{"compound": "Pb₄S₂SeTe", "space_group": "C2, No. 5", "method": "HSE06", "computed largest gap near E_F [eV]": 0.901, "computed HOMO-LUMO energy gap ΔE_HL [eV]": 0.901}
{"compound": "NiPdIr₂", "space_group": "R-3m, No. 166", "system": "(11-20) surface plane, slab thickness = 4.0 Å", "method": "PBEsol", "E_vac − E_F [eV]": 4.86}
{"compound": "Ru₄VGe₃", "space_group": "I4/mmm, No. 139", "method": "r2SCAN", "average DOS within approximately ±0.2 eV of the Fermi level [states/eV per atom]": 0.300, "max. atomic spin moment m_s [Bohr magnetons]": 1.008}
{"compound": "CdZn4S2Te3", "space_group": "Cm", "system": "(010) surface, 4.2 Å film", "method": "PBEsol", "electron affinity [eV]": 3.16}
{"compound": "Lu8O8H5F3", "space_group": "R3m", "method": "r2SCAN", "conduction-band effective mass [m_e]": 1.96}
{"compound": "NiCoFe₆", "space_group": "R-3m, No. 166", "method": "PBEsol", "average DOS within approximately ±0.4 eV of the Fermi level [states/eV per atom]": 0.917, "spin polarization around the Fermi energy [%]": -27.91, "max. atomic spin moment m_s [Bohr magnetons]": 2.654}
{"compound": "CsKTeSe", "space_group": "P3m1", "method": "SevenNet-0 (machine-learned potential)", "V/N [Å3/atom]": 45.7}
{"compound": "SnRhTe", "space_group": "P2₁/c, No. 14", "system": "(110) surface plane, slab thickness = 8.8 Å", "method": "HISS+SOC", "remark": "doubtful", "ionization potential [eV]": 5.19}
{"compound": "Nb4AlC2P", "space_group": "P-6m2", "system": "Si substituting for Al, 1 in 4", "method": "PBEsol", "substitution energy [eV]": -0.10}
{"compound": "InCuAg₄", "space_group": "P4/mmm, No. 123", "system": "(110) surface plane, slab thickness = 8.4 Å", "method": "PBEsol", "E_vac − E_F [eV]": 4.42}
{"compound": "Ga₂Mo₃VC₂", "space_group": "P3m1, No. 156", "system": "neutral vacant C site (Va_C) (next to 6 Mo), 32-site supercell", "method": "optB88-vdW", "average DOS within approximately ±0.4 eV of the Fermi level [states/eV per atom]": 0.582}
{"compound": "ScY₂MgC", "space_group": "P4/mmm, No. 123", "system": "neutral vacant Mg site (VMg), 40-atom supercell, elemental reference states", "method": "HSE06", "remark": "doubtful: it includes the strain energy of another functional's geometry", "defect formation energy [eV]": 1.48}
{"compound": "AgCoY₄", "space_group": "C2/c, No. 15", "method": "PBEsol+DMFT", "long-time d-shell moment in the paramagnet (maximum over sites) [Bohr magnetons]": 0.095, "largest unscreened (instantaneous) d-shell local moment [Bohr magnetons]": 1.419, "ratio of the quasiparticle effective mass to the band mass": 1.044}
{"compound": "InCu3O2", "space_group": "Cmce", "system": "(110) surface, 11.4 Å film", "method": "HSE06", "remark": "doubtful: it includes the strain energy of another functional's geometry", "γ_surf [J/m2]": 0.53}
{"compound": "Fr2NiH3F", "space_group": "Fmm2", "method": "PBEsol", "computed electronic band gap [eV]": 1.51}
{"compound": "Cu2HgSnS4", "space_group": "I-42m", "system": "Te substituting for Sn, 1 in 5", "method": "PBEsol0", "computed largest gap near E_F [eV]": 1.600, "computed HOMO-LUMO energy gap ΔE_HL [eV]": 1.600, "observed": "undoped Cu2HgSnS4 (I-42m): band gap 0.9 eV (powder, diffuse reflectance)"}
{"compound": "Sc₂LaMg₉", "space_group": "C2/m, No. 12", "system": "Ti-on-Sc substitution (TiSc), 1 of 6 replaced", "method": "PBEsol", "substitution energy [eV]": 1.07}
{"compound": "orthorhombic perovskite potassium niobium oxide", "system": "W-on-Nb substitution (WNb), 1 of 6 replaced", "method": "r2SCAN", "remark": "doubtful", "substitution energy [eV]": 2.26}
{"compound": "Zn₅HgS₃Se₃", "space_group": "Pmm2, No. 25", "system": "N-on-S substitution (NS) (site 2 of 3), 1 of 6 replaced", "method": "r2SCAN", "lattice constant a [Å]": 3.873, "lattice parameter b [Å]": 3.915, "c lattice constant [Å]": 16.76, "mean dopant–neighbour distance over the 4 closest atoms [Å]": 1.970, "per-atom volume change ΔV/V_0 [%]": -4.189}
{"compound": "Sn₄MgTe₅", "space_group": "R-3m, No. 166", "system": "(11-20) surface plane, slab thickness = 8.8 Å", "method": "PBEsol", "γ_surf [J/m2]": 0.30}
{"compound": "Mg2NbPd3", "space_group": "P4/mmm", "method": "PBEsol", "remark": "without LO-TO splitting", "maximum zone-center phonon frequency (no LO-TO splitting) [cm⁻¹]": 293}
{"compound": "Mo₂W₃S₅Se₅", "space_group": "Cm, No. 8", "method": "r2SCAN+D3(BJ)", "lattice constant a [Å]": 12.89, "lattice parameter b [Å]": 3.235, "c lattice constant [Å]": 14.56, "crystal density [g/cm³]": 7.465, "mean NN distance [Å]": 2.439, "β (conventional cell) [deg]": 108.0}
{"compound": "Ru4Ir", "space_group": "R-3m", "method": "PBEsol", "V/N [Å3/atom]": 13.5}
{"compound": "CuPt₆Zr", "space_group": "P4/mmm, No. 123", "system": "neutral vacant Zr site (VZr), 32-atom supercell, elemental reference states", "method": "r2SCAN", "defect formation energy [eV]": 5.42}
{"compound": "pyrite-type palladium pernitride", "system": "Cd-on-Pd substitution (CdPd), 12.5% Cd-doped", "method": "r2SCAN+D3(BJ)+SOC", "computed HOMO-LUMO energy gap ΔE_HL [eV]": 0.000}
{"compound": "rutile iridium dioxide", "system": "Zn-on-Ir substitution (ZnIr), 1 of 8 replaced", "method": "OFR2", "average DOS within approximately ±0.4 eV of the Fermi level [states/eV per atom]": 0.487}
{"compound": "InPd₂Tb₂", "space_group": "P4/mbm, No. 127", "method": "PBEsol", "V/N [Å3/atom]": 21.3}
{"compound": "GaZnBa", "space_group": "P6₃/mmc, No. 194", "method": "r2SCAN", "average DOS within approximately ±0.2 eV of the Fermi level [states/eV per atom]": 0.805}
{"compound": "PtGeTe", "space_group": "Pca2₁, No. 29", "system": "(010) surface plane, slab thickness = 18.9 Å", "method": "HISS", "computed minimum vertical band gap [eV]": 0.888}
{"compound": "BiRuSc₂", "space_group": "P4/mmm, No. 123", "system": "Zr-on-Sc substitution (ZrSc), 1 of 16 replaced", "method": "MACE-MPA-0 (machine-learned potential)", "substitution energy [eV]": 0.27}
{"compound": "BiAuCa", "space_group": "Cmc2₁, No. 36", "system": "Si-on-Bi substitution (SiBi), 1 of 8 replaced", "method": "r2SCAN", "lattice constant a [Å]": 4.725, "lattice parameter b [Å]": 8.191, "c lattice constant [Å]": 7.988, "mean dopant–neighbour distance over the 10 closest atoms [Å]": 3.006, "per-atom volume change ΔV/V_0 [%]": -1.643}
{"compound": "In5GaP4As2", "space_group": "P-4m2", "system": "Ge substituting for In (next to 2 As and 2 P), 1 in 10", "method": "HSE06", "remark": "doubtful: it includes the strain energy of another functional's geometry", "substitution energy [eV]": 1.49}